DFT results

## orthorhombic W2CuAl (Pmmm)
BEEF-vdW results
lowest optical phonon at the zone centre (negative if imaginary): -37.19 cm⁻¹

## Au2TeS (Cmc21)
PET-MAD-S 1.6 (machine-learned potential) results
energy of formation: 0.1 eV per atom

## orthorhombic lanthanum gallium oxide (Pnma)
HSE06 results
calculated smallest direct gap: 5.545 eV
measured: band gap = 4.4 eV

## cubic CaLuZn4 (F-43m)
PET-OMat-S (machine-learned potential) results
energy of formation: -0.3 eV per atom

## cubic Sr6SnO8 (Fm-3m)
PBEsol results
volume: 17 Å³ per atom

## CaZrPt2Sn (I-4m2)
r2SCAN+SOC results
volume: 22 Å³ per atom

## monoclinic In4PAsSb2 (Cm)
r2SCAN+SOC results
density of states within about 0.4 eV of the Fermi level: 0.042 states/eV per atom

## D019 Ti3Sn (P63/mmc)
optB88-vdW results
energy of formation: -0.3 eV per atom

## TaFeNiAl (F-43m)
r2SCAN results
density: 10.18 g/cm³
mean distance to the nearest neighbour: 2.576 Å
lattice constant a: 5.949 Å
mean distance from the Ni site to its 8 nearest neighbours: 2.576 Å

## tetragonal Na2AlGaTe4 (I-42m)
WC results
bulk modulus: 26 GPa

## trigonal In4Al2P3Sb3 (P3m1)
r2SCAN results
lattice constant a: 4.316 Å
lattice constant c: 21.16 Å
density: 4.726 g/cm³
mean distance to the nearest neighbour: 2.574 Å

## cubic Co2AlSi (Fm-3m)
TPSS results
remark: doubtful: it includes the strain energy of another functional's geometry
energy of formation: -0.6 eV per atom